Computed values

formula & symmetry & case & functional & remark & result & expt. \\
\hline
FFeO$_{3}$Ti & P4$_{1}$, no. 76 & - & r²SCAN+U & - & bulk modulus K 173 GPa & - \\
As & R$\bar{3}$m, no. 166 & - & r²SCAN+rVV10 & - & E$_{form}$ 0.0 eV atom⁻¹ & As (yellow): formation enthalpy = 14.6 kJ/mol (298 K) \\
MoO$_{5}$V$_{2}$ & P2$_{1}$/c, no. 14 & - & r²SCAN+U & - & crystal density 5.42 g cm⁻³; E$_{hull}$ (compound itself excluded from the hull) 17 meV per atom; DOS at E$_{F}$ 0.12 per eV per atom & - \\
InGe3N5 & Cc & - & DFT (r2SCAN) & - & cell volume per atom 13 Å^3/atom & - \\
MnPd$_{2}$ & P4/mmm, no. 123 & - & DFT (r2SCAN) & - & cell volume per atom 15 Å^3/atom & - \\
LiNiN & P-6m2 & double counting: following, bands: r2scan, kelvin: 600 & r²SCAN+DMFT at 600 K & - & proportion of states on the magnetic ions at the poorer edge of the DMFT band gap, defined as 0 if the gap is absent or set by a broad band 0.00 % & - \\
Ga$_{8}$Si & Imma, no. 74 & - & DFT (r2SCAN) & - & total magnetic moment per atom 0.0 μ_B/atom & - \\
BSc$_{4}$ & P$\bar{6}$m2, no. 187 & - & DFT (r2SCAN) & the magnetic order is undecided & total magnetic moment per atom 0.5 μ_B/atom & - \\
GaLi$_{5}$S$_{4}$ (0001) & P3$_{1}$21, no. 152 & - & DFT (r2SCAN) & - & surface energy σ 0.3 J/m² & - \\
NaLiGa2Te4 & I-4 & - & r²SCANh & - & cell volume per atom 32 Å^3/atom & - \\
Cu$_{5}$FTe$_{2}$ & P4/mmm, no. 123 & - & r²SCAN+rVV10 & - & theoretical energy gap 0.0 eV & - \\
ZrWSe4 & P21/m & - & r²SCAN+rVV10 & - & total magnetic moment per atom 0.0 μ_B/atom & - \\
MgHg3O4 & C2 & - & r²SCAN+rVV10 & - & crystal density 9.95 g cm⁻³; E$_{hull}$ (compound itself excluded from the hull) 37 meV per atom; cohesive energy 2.99 eV atom⁻¹ & - \\
Pd5C3Bi & C2/c & - & DFT (r2SCAN) & - & crystal density 9.00 g cm⁻³; E$_{hull}$ (compound itself excluded from the hull) 88 meV per atom; cohesive energy 5.11 eV atom⁻¹; DOS at E$_{F}$ 0.61 per eV per atom & - \\
MnS (011) & Ibam, no. 72 & - & DFT (r2SCAN) & - & surface energy σ 0.4 J/m² & - \\
B$_{24}$Br$_{6}$FN$_{22}$O$_{2}$Sb$_{5}$ (001) & P1, no. 1 & - & r²SCAN+rVV10 & - & surface energy σ 0.1 J/m² & - \\
CrSi & I4$_{1}$md, no. 109 & - & DFT (r2SCAN) & - & crystal density 5.22 g cm⁻³; cohesive energy 4.01 eV atom⁻¹; DOS at E$_{F}$ 0.105 per eV per atom & CrSi (P213): density = 5.43 g/cm³ (pycnometry) \\
AuScSi (100) & F$\bar{4}$3m, no. 216 & - & DFT (r2SCAN) & - & work function Φ 3.9 eV & - \\
CoLi$_{2}$Mn$_{2}$RhSb$_{2}$ & P$\bar{4}$m2, no. 115 & - & DFT (r2SCAN) & - & G-modulus 53 GPa; Young's modulus (Y) 137 GPa & - \\
C$_{2}$Tc$_{3}$W & P$\bar{6}$m2, no. 187 & - & DFT (r2SCAN) & - & E$_{form}$ -0.1 eV atom⁻¹ & - \\
LiSm$_{2}$Te$_{5}$Y & C2/m, no. 12 & - & DFT (r2SCAN) & - & cell volume per atom 33 Å^3/atom & - \\
GeS$_{6}$W$_{2}$ & P$\bar{6}$m2, no. 187 & - & r²SCAN+rVV10 & - & theoretical energy gap 0.0 eV & - \\
BaLa$_{2}$MnO$_{6}$ & Cmc2$_{1}$, no. 36 & - & r²SCAN+U & - & theoretical smallest direct gap 1.57 eV & - \\
OSn & Pmn2$_{1}$, no. 31 & - & r²SCAN+rVV10 & - & E$_{form}$ -1.3 eV atom⁻¹ & OSn (P4/nmm): formation enthalpy = -285.8 kJ/mol (298 K, Barin thermochemical tables) \\